Simulation summary

compound & space group & functional & result & experiment \\
\hline
Cs2Pb2TeSe2 & C2/m & HSE & calculated direct band gap 0.78 eV; calculated band gap with SOC 0.57 eV; calculated minimum direct band gap with spin-orbit coupling 0.57 eV & - \\
PtC$_4$O$_2$N$_2$H$_{10}$Cl$_2$ & P-1 & HSE & calculated direct band gap 4.33 eV; calculated band gap with SOC 4.04 eV; calculated minimum direct band gap with spin-orbit coupling 4.07 eV & - \\
ordered ScPtSb$_{0.5}$As$_{0.5}$ & Pm & r²SCAN & calculated direct band gap 0.20 eV; calculated band gap with SOC 0.00 eV & - \\
Rb$_2$NaTlP$_2$ & Ibam & r2SCAN+rVV10 & calculated direct band gap 1.04 eV; calculated band gap with SOC 0.97 eV & - \\
C7H7IO & Pca21 & HSE & calculated direct band gap 4.39 eV; calculated band gap with SOC 4.34 eV; calculated minimum direct band gap with spin-orbit coupling 4.34 eV & - \\
SrCoPoO$_5$ & C2/c & HSE & calculated direct band gap 0.95 eV; calculated band gap with SOC 0.93 eV & - \\
La(H2PO2)3 & P-1 & HSE & calculated direct band gap 7.00 eV; calculated band gap with SOC 6.94 eV & - \\
Lu$_2$HgO$_4$ & C2/m & r²SCAN & calculated direct band gap 2.49 eV; calculated band gap with SOC 2.42 eV & - \\
TlCrTiCl$_6$ & C2/c & r2SCAN+U+rVV10 & calculated direct band gap 1.16 eV; calculated band gap with SOC 1.10 eV & - \\
Cs$_2$Ba(SeO$_3$)$_2$ & R-3m & HSE & calculated direct band gap 5.59 eV; calculated band gap with SOC 5.59 eV & - \\
CsPb(CO3)F & P-6m2 & HSE & calculated direct band gap 5.02 eV; calculated band gap with SOC 3.98 eV; calculated minimum direct band gap with spin-orbit coupling 3.98 eV & optical gap 4.15 eV (at an unstated temperature, by UV-visible diffuse reflectance) \\
Cd2(BO3)F & Pnma & HSE & calculated direct band gap 3.50 eV; calculated band gap with SOC 3.50 eV & - \\
CsSbClF$_3$ & I-42m & HSE & calculated direct band gap 4.80 eV; calculated band gap with SOC 4.59 eV; calculated minimum direct band gap with spin-orbit coupling 4.59 eV & - \\
C5H5ClCuN2O3 & C2/c & r2SCAN+rVV10 & calculated direct band gap 1.68 eV & - \\
Rb$_5$YO$_4$ & Pmmn & HSE & calculated direct band gap 3.17 eV; calculated band gap with SOC 3.17 eV & - \\
ordered RbI$_{0.2}$Cl$_{0.8}$ & C2/m & HSE & calculated direct band gap 5.03 eV; calculated band gap with SOC 4.84 eV; calculated minimum direct band gap with spin-orbit coupling 4.84 eV & - \\
BaBiAuTe$_3$ & P2$_1$/m & HSE & calculated direct band gap 1.04 eV; calculated band gap with SOC 0.24 eV; calculated minimum direct band gap with spin-orbit coupling 0.31 eV & - \\
Ba$_3$In$_2$WO$_9$ & Immm & HSE & calculated direct band gap 3.87 eV; calculated band gap with SOC 3.78 eV; calculated minimum direct band gap with spin-orbit coupling 3.84 eV & - \\
orthorhombic UCs3S4 & #65 & HSE & calculated direct band gap 2.30 eV & - \\
LaHP$_2$O$_7$·3H$_2$O & Aea2 & HSE & calculated direct band gap 7.15 eV; calculated band gap with SOC 7.13 eV & - \\
C$_{14}$H$_{10}$CdN$_{12}$S$_2$ & P2$_1$/c & HSE & calculated direct band gap 3.28 eV; calculated band gap with SOC 3.24 eV & - \\
CaLaFeCrO$_6$ & Pc & HSE & calculated direct band gap 2.17 eV & - \\
Cs$_4$Nb$_3$Si$_4$O$_{17}$ & C2/m & HSE & calculated direct band gap 0.97 eV & - \\
Ni(N$_2$H$_4$)$_3$(NO$_3$)$_2$ & P-3c1 & HSE & calculated direct band gap 4.43 eV & - \\
Rb$_2$PuF$_7$ & C2/c & HSE & calculated direct band gap 3.26 eV & - \\
CeHg$_2$F$_8$ & I-42m & HSE & calculated direct band gap 3.71 eV; calculated band gap with SOC 3.42 eV; calculated minimum direct band gap with spin-orbit coupling 3.44 eV & - \\
ordered Ba$_{0.5}$Sr$_{0.5}$Hf$_{0.5}$Zr$_{0.5}$O$_3$ & P2$_1$ & HSE & calculated direct band gap 5.21 eV; calculated band gap with SOC 5.18 eV; calculated minimum direct band gap with spin-orbit coupling 5.19 eV & - \\
Cs$_3$Ce$_2$AgSe$_6$ & C2/m & HSE & calculated direct band gap 1.55 eV; calculated band gap with SOC 1.45 eV & - \\
RbUSe$_2$F & P2$_1$/m & HSE & calculated direct band gap 2.56 eV & - \\
Cu$_2$GaSbS$_4$ & Pmn2$_1$ & HSE & calculated direct band gap 1.62 eV; calculated band gap with SOC 1.25 eV; calculated minimum direct band gap with spin-orbit coupling 1.58 eV & - \\
Ac$_2$InSbO$_7$ & Imma & HSE & calculated direct band gap 3.41 eV; calculated band gap with SOC 3.42 eV; calculated minimum direct band gap with spin-orbit coupling 3.42 eV & - \\
Tl$_2$PbPuF$_8$ & Pmmm & HSE & calculated direct band gap 2.73 eV & - \\